Computed values

Task: estimate the GGA-PBEsol result for trigonal Zn3MgS3Te (space group No. 156).
Answer: softest optical mode frequency at q = 0 (negative if unstable) 24.74 1/cm

Q: What does GGA-PBEsol give for hexagonal CdPbSe2 (space group No. 186) (ε_[11-20] = -1.5%, uniaxial)?
A: The V/N is 29 Å³ per atom.

Q: What does GGA-PBEsol give for monoclinic Hf2Ru2C3 (space group No. 12) (keeping the Cr2Hf2C3 lattice)?
A: The DOS within ~0.2 eV of E_F is 0.519 states/eV per atom.

Task: estimate the HSE result for rhombohedral AlGa3PSb3 (space group No. 160).
Answer: DOS within ~0.2 eV of E_F 0.020 states/eV per atom

Task: estimate the GGA-PBEsol result for hexagonal AgCuGa2O4 (space group No. 187).
Answer: E_f -1.4 eV/atom

Q: What does DFT-LDA give for tetragonal CS2 (space group No. 136) (pressurized to 2 GPa)?
A: The calculated direct gap E_g,dir is 2.162 eV.

Q: What does PET-OMAD-S+D3(BJ) (machine-learned potential) give for orthorhombic SnLi2S2Se (space group No. 36)?
A: The E_f is -0.9 eV/atom.

Task: estimate the rev-vdW-DF2 result for trigonal MnCa2I6 (space group No. 162) (pressurized to 0.5 GPa).
Answer: V/N 37 Å³ per atom

Task: estimate the r²SCAN result for trigonal Pb5C3Ge2 (space group No. 156).
Answer: calculated bandgap 0.0 eV

Task: estimate the HSE result for CdP2 (space group Pna21) (+1% biaxial strain in the (100) plane).
Answer: unit-cell parameter a 9.859 Å, unit cell dimension b 5.493 Å, c-axis length 5.252 Å, density 4.072 g cm⁻³, mean NN distance 2.302 Å and minimum first-shell coordination distance d_min of Cd 2.567 Å
When CdP2 (Pna21) is measured, a = 9.9, b = 5.408, c = 5.171 Å (diffraction, on the paper's own axes). When unstrained CdP2 (α, Pna21) is measured, the density is 4.19 g/cm³ (single crystal, directly measured density).

Task: estimate the r2SCAN+rVV10 result for MgGeO3 (space group P4mm).
Answer: E_f -2.1 eV/atom
Measurements on MgGeO3 (phase not stated) find a formation enthalpy of -1208.3 kJ/mol (298 K).

Task: estimate the r2SCAN+D3(BJ) result for monoclinic C12H14N4O2 (space group No. 14) (remark: doubtful).
Answer: average electron effective mass 2.67 mₑ